With PBEsol, we obtain for the (11-20) surface plane of Pb5S3SeTe (R3m) (8.6 Å film) a computed smallest direct gap of 1.169 eV.
With LDA, we obtain for WSSe (R3m) a computed smallest direct gap of 1.812 eV. Experimentally, WSSe (alloy, P63/mmc) has an optical gap of 1.77 eV (1 layer, micro-photoluminescence peak).